Computed values

[PBEsol] Ce₃Co₂Zn₂ (C2/m, monoclinic), under an applied pressure of 6 GPa: N(E) within ~0.2 eV of E_F = 1.510 states/eV per atom
[HSE06] FeRhPtAu₅ (Pmm2, orthorhombic): N(E) within ~0.2 eV of E_F = 0.338 states/eV per atom, spin polarization ratio near the Fermi energy = -23.07 %, maximum site-projected spin moment = 3.686 μB
[HSE06] bismuth oxysulphide (Bi₂O₂S) (Pnnm, orthorhombic), under an applied pressure of 3 GPa (remark: doubtful: the cell's symmetry or starting geometry may have kept it from a lower structure): mean atomic volume = 17.0 A^3/atom
[r²SCAN+D3(BJ)] C20H16Br4FeS8Se8 (P-1), -0.5% uniaxial strain along [010]: N(E) within ~0.4 eV of E_F = 0.110 states/eV per atom, spin polarization ratio near the Fermi energy = -38.42 %, maximum site-projected spin moment = 3.804 μB, strain energy = -0.003 meV/atom, uniaxial stress (+ tensile, − compressive) = -0.057 GPa
[r2SCAN] CsAuSe₂ (P4/mbm, tetragonal): calculated band gap = 1.10 eV
[PET-OMat-S (machine-learned potential)] tristrontium diarsenide (Sr₃As₂) (P-3m1, trigonal) (remark: doubtful: it relaxed to a cell whose proportions differ from the given one's by over 8%; without LO-TO splitting): highest phonon wavenumber at q = 0 (without LO–TO splitting) = 159 cm⁻¹
[PBEsol] HfV₂N (P4/nmm, tetragonal) (remark: doubtful: the cell is unstable against strain in DFT): bulk modulus = 228 GPa
[BEEF-vdW] YGaO3 (Pm-3m): mean atomic volume = 11.4 A^3/atom
[PET-MAD-S 1.6 (machine-learned potential)] B₂PSb (P3m1, trigonal): mean atomic volume = 14.8 A^3/atom
[OFR2] silicon ditelluride (SiTe₂) (Pa-3, cubic), -1.6% [111] uniaxial strain: mean atomic volume = 25.4 A^3/atom
[PBEsol] Ca₂CuFeO₃Se (P4/nmm, tetragonal): lattice constant a = 3.802 Å, unit-cell parameter c = 15.18 Å, theoretical density = 4.941 g/cc, average nearest-neighbor distance = 2.152 Å [experimental value: a = 3.861, c = 15.303 Å (powder XRD)]
[PET-OMat-S (machine-learned potential)] V₆Pt₇ (R-3m, rhombohedral): mean atomic volume = 15.6 A^3/atom